Computed values

r²SCAN gives LiAgCl₂ (I4̄2d) a lattice constant a of 5.793 Å, a lattice constant c of 11.07 Å, a density of 3.321 g/cm³ and a mean distance to the nearest neighbour of 2.418 Å.

PBEsol predicts that ScAsTe (P4/nmm) has a lattice constant a of 3.880 Å, a lattice constant c of 8.510 Å, a density of 6.415 g/cm³ and a mean distance to the nearest neighbour of 2.852 Å.

r²SCAN gives Ba2LaHfO6 (C2/m) a lattice constant a of 10.65 Å, a lattice constant b of 6.150 Å, a lattice constant c of 6.225 Å, a density of 6.842 g/cm³, a mean distance to the nearest neighbour of 2.232 Å and a β of the conventional cell of 125.0 °.

r²SCAN predicts that Pt₃Ag₂Cu (P3̄m1) has a lattice constant a of 2.769 Å, a lattice constant c of 13.74 Å, a density of 15.73 g/cm³ and a mean distance to the nearest neighbour of 2.697 Å.

r²SCAN gives ScIn2AlN4 (Amm2) (at 10 GPa) a lattice constant a of 3.337 Å, a lattice constant b of 6.788 Å, a lattice constant c of 9.282 Å, a density of 5.649 g/cm³, a mean distance to the nearest neighbour of 1.971 Å and a shortest distance from Al to its first shell of neighbours of 1.872 Å.

r²SCAN gives InGaAlP₃ (P3m1) (biaxially strained by +0.5% in the (0001) plane) a lattice constant a of 3.981 Å, a lattice constant c of 9.727 Å, a density of 3.787 g/cm³, a mean distance to the nearest neighbour of 2.393 Å, a shortest distance from In to its first shell of neighbours of 2.496 Å and a longest distance from In to its first shell of neighbours of 2.549 Å.

HSE06 gives Ca₂Ti₂SnSiO₁₀ (C2) (biaxially strained by +0.75% in the (010) plane) a lattice constant a of 6.837 Å, a lattice constant b of 8.849 Å, a lattice constant c of 7.299 Å, a density of 3.996 g/cm³, a mean distance to the nearest neighbour of 1.871 Å and a shortest distance from Sn to its first shell of neighbours of 1.914 Å.

r²SCAN gives ilmenite NaNbO₃ (biaxially strained by -2% in the (0001) plane) a lattice constant a of 5.235 Å, a lattice constant c of 15.75 Å, a density of 4.367 g/cm³, a mean distance to the nearest neighbour of 1.969 Å, a shortest distance from O to its first shell of neighbours of 1.881 Å and a longest distance from O to its first shell of neighbours of 1.881 Å. Experiment gives unstrained NaNbO3 (R-3) a = 5.335, c = 15.611 Å (diffraction). Experiment gives unstrained NaNbO3 (orthorhombic, Pbcm) a density of 4.55 g/cm³.

HSE06 predicts that MgCdZn2Se2S2 (C2) (-1.5% biaxial strain in the (001) plane) has a lattice constant a of 12.68 Å, a lattice constant b of 5.623 Å, a lattice constant c of 5.802 Å, a density of 4.374 g/cm³, a mean distance to the nearest neighbour of 2.417 Å and a shortest distance from Se to its first shell of neighbours of 2.471 Å.

rVV10 predicts that NOF (P2₁2₁2₁) has a lattice constant a of 3.854 Å, a lattice constant b of 3.987 Å, a lattice constant c of 10.55 Å, a density of 2.007 g/cm³, a mean distance to the nearest neighbour of 1.357 Å and a shortest distance from F to its first shell of neighbours of 1.847 Å. Experiment gives NOF (solid) a density of 1.719 g/cm³.

rVV10 gives Mg3Sn2ZnO6 (Pm) a lattice constant a of 3.770 Å, a lattice constant b of 4.204 Å, a lattice constant c of 10.08 Å, a density of 4.902 g/cm³, a mean distance to the nearest neighbour of 2.083 Å and a β of the conventional cell of 90.18 °.

r²SCAN predicts that ScPd4ZnGa2 (P4/mmm) (remark: doubtful: the k-mesh, or the interpolation on it, may be too coarse) has a lattice constant a of 4.383 Å and a lattice constant c of 6.272 Å.

r²SCAN gives RbCdYBr₅Cl (P1) (uniaxial strain ε = -1% along [001]) a lattice constant a of 7.128 Å, a lattice constant b of 7.159 Å, a lattice constant c of 7.434 Å, a density of 3.613 g/cm³, a mean distance to the nearest neighbour of 2.791 Å and a shortest distance from Y to its first shell of neighbours of 2.630 Å.

r²SCAN gives Ga₄SnSb₂Se (I4̄2m) a lattice constant a of 6.060 Å, a lattice constant c of 12.15 Å, a density of 5.361 g/cm³ and a mean distance to the nearest neighbour of 2.609 Å.

r²SCAN predicts that SnGe4Si (P3m1) has a lattice constant a of 4.087 Å, a lattice constant c of 10.05 Å, a density of 4.994 g/cm³ and a mean distance to the nearest neighbour of 2.462 Å.

HSE06 gives HgZn₂CdSSe₃ (Cm) a lattice constant a of 13.76 Å, a lattice constant b of 4.116 Å, a lattice constant c of 7.204 Å, a density of 5.888 g/cm³, a mean distance to the nearest neighbour of 2.472 Å and a β of the conventional cell of 99.83 °.

r2SCAN+D3(BJ) gives As₄Se₅ (P2₁/m) (pressurized to 1.5 GPa) a lattice constant a of 7.288 Å, a lattice constant b of 7.988 Å, a lattice constant c of 8.146 Å, a density of 4.958 g/cm³, a mean distance to the nearest neighbour of 2.391 Å and a shortest distance from As to its first shell of neighbours of 2.382 Å.

r²SCAN predicts that Mg3HgS4 (Cmmm) has a lattice constant a of 7.493 Å, a lattice constant b of 10.61 Å, a lattice constant c of 3.748 Å, a density of 4.479 g/cm³ and a mean distance to the nearest neighbour of 2.617 Å.

r²SCAN gives Sr₃Sc₄O₉ (R3) a lattice constant a of 5.671 Å, a lattice constant c of 23.61 Å, a density of 4.446 g/cm³ and a mean distance to the nearest neighbour of 2.147 Å.

r²SCAN predicts that Fe₄Al₃ (I4/mmm) (uniaxial strain ε = +4.5% along [001]) has a lattice constant a of 2.984 Å, a lattice constant c of 20.29 Å, a density of 5.593 g/cm³, a mean distance to the nearest neighbour of 2.498 Å, a shortest distance from Fe to its first shell of neighbours of 2.455 Å and a longest distance from Fe to its first shell of neighbours of 3.258 Å.

r²SCAN gives ScNi4Au (F-43m) a lattice constant a of 6.755 Å, a density of 10.27 g/cm³, a mean distance to the nearest neighbour of 2.521 Å, a shortest distance from Au to its first shell of neighbours of 2.800 Å and a longest distance from Au to its first shell of neighbours of 2.925 Å. In experiments on ScNi4Au (F-43m), a = 6.828 Å (MgSnCu4 type, X-ray powder diffraction).

r²SCAN predicts that V₄WRu (P4/mmm) has a lattice constant a of 2.999 Å, a lattice constant c of 9.078 Å, a density of 9.940 g/cm³, a mean distance to the nearest neighbour of 2.597 Å and a mean distance from V to its 14 nearest neighbours of 2.776 Å.

PBEsol predicts that Sn₄ZnPbS₂Te₄ (Cm) (remark: doubtful) has a lattice constant a of 22.77 Å.

r²SCAN gives TaGe (Fdd2) a lattice constant a of 4.885 Å, a lattice constant b of 4.886 Å, a lattice constant c of 11.93 Å, a density of 11.83 g/cm³, a mean distance to the nearest neighbour of 2.611 Å and a mean distance from Ge to its 6 nearest neighbours of 2.636 Å.